DFT results

## monoclinic Cu2GeS3 in Cc
r²SCAN, harmonic results
lowest optical phonon at Γ (negative if imaginary) by r2SCAN: 68 cm⁻¹
highest phonon at Γ without the LO shift by r2SCAN: 398 cm⁻¹
lowest phonon among the waves that double the cell (negative if imaginary) by r2SCAN: 53 cm⁻¹
most imaginary phonon (negative, or 0 if there is none) by r2SCAN: 0 cm⁻¹
top of the phonon spectrum by r2SCAN: 408 cm⁻¹
mean phonon frequency by r2SCAN: 208 cm⁻¹

## HfTiO4 in P-1
DFT-r2SCAN results
formation energy: -3.5 eV/atom
experiment: HfTiO4 (orthorhombic alpha-PbO2 type, disordered, Pbcn): formation enthalpy -2034 kJ/mol (powder, 298 K, oxide-melt solution calorimetry with tabulated oxide enthalpies)

## La23FeAl72 in P-6m2
DFT-r2SCAN results
formation energy: -0.4 eV/atom

## rhombohedral perovskite lanthanum chromite
r²SCAN+U results
formation energy: -3.2 eV/atom
experiment: LaCrO3 (Pnma): formation enthalpy -1536 kJ/mol (298.15 K, from solid-state cell emf measured at 875-1175 K)

## Ni<sub>2</sub>MnTe<sub>3</sub> in P2<sub>1</sub>/m
DFT-r2SCAN results
remark: the magnetic order is undecided
magnetic moment: 0.0 μB/atom

## Ba<sub>16</sub>CoSc<sub>7</sub>Mo<sub>8</sub>O<sub>48</sub> in Fmmm
r²SCAN+U results
density: 6.21 g/cm³
energy above competing phases: -1 meV/atom

## Hf<sub>2</sub>In<sub>4</sub>Ga in P4/mbm, (210) surface
DFT-r2SCAN results
surface energy: 1.2 J/m2

## Mg<sub>2</sub>Sn<sub>3</sub>O<sub>8</sub> in P6<sub>3</sub>mc
DFT-HSE06 results
volume: 12 Å³/atom

## Nb<sub>5</sub>Pt<sub>3</sub> in P6<sub>3</sub>/mcm
DFT-r2SCAN results
density: 12.47 g/cm³
energy above competing phases: 142 meV/atom
cohesive energy: 6.59 eV/atom
states at Fermi level: 0.84 per eV per atom

## Fe<sub>2</sub>CoAl<sub>4</sub> in C2/m
DFT-r2SCAN results
magnetic moment: 0.0 μB/atom

## Zr<sub>4</sub>MoNi in F-43m
DFT-r2SCAN results
elongation of the equilibrium shape: 1
flatness of the equilibrium shape: 1
mean surface energy of the equilibrium shape: 1.95 J/m²
formation energy of a 5 nm particle: 0.106 eV per atom
sphericity of the equilibrium shape: 0.98

## Nb<sub>2</sub>V<sub>2</sub>C<sub>3</sub> in C2/m
DFT-r2SCAN results
density: 6.73 g/cm³
energy above competing phases: 6 meV/atom
cohesive energy: 7.09 eV/atom
states at Fermi level: 0.50 per eV per atom